- ordered AlTlS0.5Se1.5 (P3m1): HISS calculated electronic band gap 0.4 eV
- palladium platinum germanide (PdPtGe) (P4/nmm), using the PdNiGe cell parameters: DFT-HSE06 calculated electronic band gap 0.0 eV
- ZnHfO3 (R3c): B1WC calculated electronic band gap 5.2 eV
- SnMgSeTe (P63mc): DFT-HSE06 calculated electronic band gap 1.2 eV
- silver copper indium sulfide (AgCuIn2S4) (I-42m): DFT-HSE06 calculated electronic band gap 1.1 eV
- Al4PAs2Sb (R3m): DFT-PBEsol calculated electronic band gap 0.4 eV
- Cd4PbSTe4 (R3m), on the lattice of Cd4HgSTe4: DFT-HSE06 calculated electronic band gap 1.3 eV
- ZrAgAl intermetallic (P-6m2), -1.5% uniaxial deformation along [0001]: DFT-HSE06 calculated electronic band gap 0.0 eV
- cadmium zinc indium oxide (CdZn2In2O6) (R3m): r2SCANh calculated electronic band gap 1.8 eV
- silver aluminum sulfide (AgAlS2) (P3m1): DD-RSH-CAM calculated electronic band gap 3.0 eV [experiment: AgAlS2 (I-42d): band gap 3.13 eV (single crystal, room-temperature gap)]
- tetragonal BaO2 (I4/mmm): DFT-HSE06 calculated electronic band gap 3.8 eV
- ordered GaP0.8Sb0.2 (I-4m2), using the In5P4Sb cell parameters: LC-ωPBE calculated electronic band gap 4.7 eV
- CaGaAlSe2S2 (P21), +0.8% biaxial strain parallel to (010): DFT (LDA) calculated electronic band gap 1.2 eV
- SbTe5 (P2/m): HSEsol calculated electronic band gap 0.0 eV
- Y3AlN (Pm-3m), -1.6% biaxial strain in the (111) plane: DFT-HSE06 calculated electronic band gap 0.0 eV
- rocksalt ZnO (Fm-3m), ε = +1.5% along [001], all other strain components zero: rSCAN calculated electronic band gap 1.4 eV [experiment: unstrained ZnO (P63mc): band gap 3.4 eV]